MgCd5S3Se3 (space group P3m1, #156) by PBEsol -> volume 26 Å³ per atom
CMo2 (space group P-3m1, #164), +1.5% (10-10) biaxial strain by WC -> volume 13 Å³ per atom
2H-SnS2 (space group P-3m1), +0.8% biaxial strain in the (10-10) plane by rVV10 -> volume 24 Å³ per atom
TiTaAl (space group P63/mmc) by HSE06 -> volume 16 Å³ per atom
GaS (space group R-3m, #166) by r2SCAN+D3(BJ) -> volume 22 Å³ per atom [observed: GaS (P63/mmc): volume 21.57 Å³/atom (diffraction)]
Ba4SiGeO8 (space group Pmn21), at 4 GPa by PBEsol -> volume 15 Å³ per atom
CdSi (space group Cmcm, #63) by vdW-DF-cx -> volume 22 Å³ per atom
Zn5MgS6 (space group C2/m, #12) by r2SCAN -> volume 17 Å³ per atom
AlSbSe3 (space group C2/m, #12) by HSE06+D3(BJ) -> volume 26 Å³ per atom
RhCu3 (space group P-6m2) by MACE-MPA-0 (machine-learned potential) -> volume 13 Å³ per atom
GeC (space group P-6m2), -3% biaxial strain in the (0001) plane by LDA -> volume 11 Å³ per atom
W4Mo3 (space group R3m, #160) by r2SCAN -> volume 16 Å³ per atom